Computed values

aluminum | PET-MAD-S 1.6 (machine-learned potential) | volume: 15.9 Å³/atom [experiment: volume 16.60 Å³/atom (diffraction)]
GaInSe2 (P3m1, trigonal), Zn-on-Ga substitution (site 1 of 2), 1 of 8 replaced | r²SCAN+D3(BJ) (remark: doubtful: the moment doesn't fit the electron count, so bands are partly filled on this k-mesh) | net spin moment of the cell: 0.556 μB | largest spin moment on one atom: 0.036 μB
Sc3InN4 (Cmmm) | PBE | calculated band gap: 0.73 eV
HgCdTe2 (R3m, rhombohedral) | PET-MAD-S 1.6+D3(BJ) (machine-learned potential) | formation energy: -0.37 eV/atom